Task: estimate the r2SCAN+SOC result for Ge on the Si site (next to 6 Ni, 1 Ru and 6 Si) in rhombohedral RuNi$_{3}$Si$_{4}$ (ruthenium nickel silicide) (R3) (1 of 16 replaced).
Answer: mean density of states in a window of roughly ±0.4 eV centred on E$_{F}$ 0.292 states/eV per atom

Q: What does r2SCAN+SOC give for the tetragonal intermetallic Hf$_{3}$TaRh$_{2}$ (110) surface (P4/mmm) (4.6 Å slab) (remark: doubtful: it includes the strain energy of another functional's geometry)?
A: The surface energy is 1.9 J m-2.

Experiment gives bulk CoGe (P213) a band gap of 0 eV (metallic, no gap).
Q: What does HSE06 give for a (001) slab of orthorhombic CoGe (cobalt monogermanide) (Pnma) (12.1 Å slab)?
A: The calculated energy gap is 0.0 eV.

Q: What does r²SCAN give for the (100) surface of TiWCu (P4/nmm) (7.8 Å film)?
A: The ⟨d$_{NN}$⟩ is 2.574 Å, the distance between the top and bottom atomic planes of the slab is 6.157 Å and the shortest nearest-neighbor distance is 2.482 Å.

Q: What does GGA-PBEsol give for a neutral F interstitial in LiTl2FeF6 (Fm-3m) (30-atom cell, from the pure elements)?
A: The defect formation energy is 0.1 eV.

Task: estimate the GGA-PBEsol result for TaIr3 (R-3m).
Answer: lowest zone-centre optic mode frequency (negative when imaginary) 106.8 cm^-1

Q: What does SevenNet-l3i5 (machine-learned potential) give for Cs2SnCl2I2 (I4/mmm)?
A: The bulk modulus B$_{0}$ is 12 GPa.

Q: What does r²SCAN give for a neutral N vacancy (site 5 of 8) in monoclinic Y$_{3}$Sc$_{5}$N$_{8}$ (yttrium scandium nitride) (Cm) (32-atom supercell, elemental reference states)?
A: The defect formation energy is 3.9 eV.

Q: What does PBEsol+D3 give for a neutral vacancy (site 4 of 4) in M-carbon (C) (simulation box of 32 atoms)?
A: The total spin moment per cell is 2 μB and the largest on-site spin moment is 0.536 μB.

Q: What does PET-MAD-S 1.6 (machine-learned potential) give for Pb substituting for In (10-fold site) in NiIn5 (I4/mcm) (1 in 20)?
A: The substitutional energy is 0.6 eV.

Task: estimate the HSE06 result for the (100) surface of LaY2Sc2 (P4/mbm) (9.1 Å film).
Answer: calculated energy gap 0.0 eV

Task: estimate the HSEsol result for the (11-20) surface of MnCuGa (P-6m2) (8.1 Å film).
Answer: magnetization M 1.3 μB per atom